Simulation summary

Formula  Space group  System  Method  Remark  Result  measured
MoNiGe  Imma  -  DFT-PBEsol  -  volume per atom 12.9 Å³ per atom  -
Ag2InGaSeTe3  P1  -  optPBE-vdW  -  E$_{f}$ -0.29 eV per atom  -
GaMg$_{4}$Ni  #97  -  DFT-PBEsol  -  elastic stiffness coefficient c$_{33}$ 109.2 GPa; elastic stiffness coefficient c$_{44}$ 37.28 GPa; ν$_{VRH}$ 0.310  -
Mg$_{6}$S$_{8}$Sn  #225  -  DFT-PBEsol  -  bulk modulus K 65 GPa  -
Sc2FeCuCo4C2  I4/mmm  at 8 GPa  AM05  -  volume per atom 10.5 Å³ per atom  -
SrGa2S2Se2  Cccm  -  DFT (r2SCAN)  -  orientationally averaged electronic relative permittivity ε$_{r}$,∞ 5.210; mean long-wavelength refractive index 2.283  -
AgCsF$_{6}$Pt  #149  -  r2SCAN-L  -  volume per atom 21.0 Å³ per atom  -
LaNbO$_{4}$  #13  -  WC  doubtful: it includes the strain energy of another functional's geometry  E$_{f}$ -3.22 eV per atom  -
Na$_{2}$RbS$_{6}$Sc$_{3}$  #8  at the lattice parameters of RbNa$_{2}$Sc$_{3}$Se$_{6}$  hybrid DFT (HSE06)  doubtful: a control may not isolate what it is meant to, or may not be quite as described  lowest q = 0 optical phonon frequency ν$_{opt}$ (minus sign if imaginary) 72.62 cm^-1  -
Hg$_{4}$MgSe$_{4}$Te$_{2}$Zn  #8  P = 8 GPa  PET-MAD-S 1.6 (machine-learned potential)  -  lowest q = 0 optical phonon frequency ν$_{opt}$ (minus sign if imaginary) 18.62 cm^-1  -
zinc-blende CdSe  F-43m  -0.8% uniaxial strain along [111]  Stillinger-Weber (force field)  -  strain-induced change in total energy 0.488 meV atom⁻¹; longitudinal stress in uniaxial tension (+) or compression (−) -0.705 GPa  -
Al$_{2}$As$_{6}$Ga$_{3}$Tl  #156  at the lattice parameters of TlGa$_{3}$Al$_{2}$P$_{6}$  hybrid DFT (HSE06)  -  calculated minimum vertical band gap 0.908 eV  -
RhW$_{3}$  #223  -  hybrid DFT (HSE06)  without LO-TO splitting  highest phonon wavenumber at q = 0 (without LO–TO splitting) 253 cm^-1  -
HfS$_{6}$SnZr  #8  -  r2SCAN+D3(BJ)  -  D$_{calc}$ 4.685 g/cc; average nearest-neighbor distance 2.529 angstrom; lattice parameter a 19.11 angstrom; unit-cell edge length b 3.646 angstrom; c-axis length 5.908 angstrom; conventional unit cell angle β 90.74 deg  -
Cd5Se3Te2  R3m  -  hybrid DFT (HSE06)  -  volume per atom 31.4 Å³ per atom  -
BeTe  #216  -  DFT-PBEsol  -  mean κ$_{lat}$ (T = 300 K) 84.16 W/m·K; orientation-averaged phonon thermal conductivity at 300 K for isotopically pure material 170.6 W/m·K  -
CaO  -  ε$_{biax}$ = +1.6% in the (111) plane  DFT (r2SCAN)  -  volume per atom 14.1 Å³ per atom  unstrained CaO (Fm-3m): volume = 13.94 Å³/atom (298 K, diffraction)
MgN$_{2}$Ti  #166  -  DFT (r2SCAN)  -  D$_{calc}$ 4.257 g/cc; average nearest-neighbor distance 2.110 angstrom; lattice parameter a 3.010 angstrom; c-axis length 14.94 angstrom; average Ti-site bond length (6 nearest neighbors) 2.080 angstrom  -
wolframite-type MgMoO4  P2/c  at 6 GPa  r2SCAN+D3(BJ)  without LO-TO splitting  highest phonon wavenumber at q = 0 (without LO–TO splitting) 933 cm^-1  -
LaO$_{6}$SrZr$_{2}$  #121  at the lattice parameters of SrLaTi$_{2}$O$_{6}$  r2SCAN-L  -  DOS near E$_{F}$ (about ±0.2 eV) 0.313 states/eV per atom  -
Be$_{2}$Br$_{6}$CsK  #8  ε$_{biax}$ = -0.75% in the (100) plane  mBEEF  -  volume per atom 33.5 Å³ per atom  -
MgAg2SiSe4  I-4  -  DFT (r2SCAN)  doubtful: two programs disagree under PBEsol  mean κ$_{lat}$ (T = 300 K) 0.569 W/m·K; c-axis component of the lattice thermal conductivity tensor at 300 K 0.544 W/m·K; orientation-averaged phonon thermal conductivity at 300 K for isotopically pure material 0.574 W/m·K  -
AgPtTaZn  #119  -  hybrid DFT (HSE06)  doubtful: it relaxed to a cell whose proportions differ from the given one's by over 8%  DOS near E$_{F}$ (about ±0.2 eV) 0.221 states/eV per atom; average Fermi velocity 3.714 10⁵ m/s; polycrystalline shear modulus in the Voigt-Reuss-Hill approximation 30.85 GPa; Hill-averaged Young's modulus 87.76 GPa; elastic stiffness coefficient c$_{11}$ 274.4 GPa; elastic stiffness coefficient c$_{12}$ 105.6 GPa  -
Zn2SnPbSb4  I-4  -  N12  -  calculated bandgap energy 0.00 eV  -